First-principles data

crystal  symmetry  system  experimental value  theory  remark  result
Mg3Zn5O8  Imm2  +1.5% biaxial strain in the (010) plane, other dimensions held  -  LDA  -  electron effective mass 0.22 m_e
LaPd2Si2  I4/mmm  on the lattice of LaMn2Si2  -  r2SCAN  -  density of states within about 0.2 eV of the Fermi energy 0.662 states/eV per atom
orthorhombic AlGaB2N4  Amm2  -  -  PBEsol  -  orientationally averaged effective hole mass (harmonic average) 0.620 m_e
alpha-cristobalite silica  -  -  density 2.3 g/cm³ (cristobalite, tetragonal), a = 4.973, c = 6.924 Å (α-cristobalite)  LDA  -  mass per unit volume 2.359 g/cm3; mean NN distance 1.613 Å; a 4.957 Å; lattice parameter c 6.885 Å; shortest distance between silicon and a neighbouring atom 1.613 Å
cubic Heusler Ni2MnGa  -  (111) biaxial strain, ε = +1.5%  -  PBEsol  -  V/N 12 Å^3/atom
rocksalt chromium nitride  Fm-3m  -  Young's modulus 400 GPa (298 K); CrN (Fm-3m): C11 540 GPa (film, X-ray diffraction strain analysis of a polycrystalline coating), Poisson's ratio 0.22 (film)  PET-OMat-S (machine-learned potential)  not the ground state  G_VRH 136.0 GPa; E_VRH 332.8 GPa; elastic stiffness c11 452.6 GPa; elastic stiffness c12 74.10 GPa; elastic stiffness c44 108.8 GPa; ν_VRH 0.223
GeSiCSn  Pm  -1.5% biaxial strain in the (010) plane  -  PBEsol  -  density of states within about 0.2 eV of the Fermi energy 0.322 states/eV per atom; E_strain 3.619 meV per atom; avg. in-plane stress (+ = tension) -2.082 GPa
cubic ScLiSn  F-43m  -  -  PET-MAD-S 1.6 (machine-learned potential)  -  longitudinal sound velocity v_l (polycrystalline) 4.440 km s⁻¹; S-wave velocity of the polycrystalline material 2.458 km s⁻¹; θ_D from the mean sound velocity 295.8 K
AuCuSn2  P-6m2  -3% uniaxial strain along [1-100], other dimensions held  -  PBEsol  -  mean NN distance 2.614 Å; min. Au–1NN distance 2.615 Å; longest Au–neighbour distance in the first coordination sphere 2.846 Å
hexagonal ordered Sn0.25Ge0.75Br2  P-6m2  (0001) biaxial strain, ε = -3%  -  rev-vdW-DF2  -  E_strain 9.759 meV per atom; avg. in-plane stress (+ = tension) -1.612 GPa
trigonal K3Sb2Cl9  P321  (0001) biaxial strain, ε = -3%  -  MACE-MPA-0 (machine-learned potential)  -  V/N 33 Å^3/atom
rhombohedral LaAgO3  R-3c  input structure in space group R-3c  -  SevenNet-l3i5 (machine-learned potential)  -  lowest Γ-point phonon frequency excluding acoustic modes (imaginary reported as negative) -68.41 1/cm
C16 Zr2Ni  I4/mcm  -  volume 18.47 Å³/atom (diffraction)  SevenNet-0 (machine-learned potential)  -  V/N 19 Å^3/atom
MgGaAlO4  Imma  -  -  AM05  -  calculated lowest direct band-gap energy E_dir 3.929 eV
fluorite-type LuH2  Fm-3m  -  highest zone-centre phonon 1200 cm⁻¹ (powder, Raman spectroscopy)  PBE  without LO-TO splitting  highest phonon wavenumber at q = 0 (without LO–TO splitting) 1181 1/cm
tetragonal Fe8Co7Ni  P4/mmm  -  -  EAM (force field)  -  G_VRH 64.81 GPa; E_VRH 173.5 GPa; elastic stiffness c11 209.9 GPa; elastic stiffness c12 164.0 GPa; elastic stiffness c13 164.0 GPa; elastic stiffness c33 209.7 GPa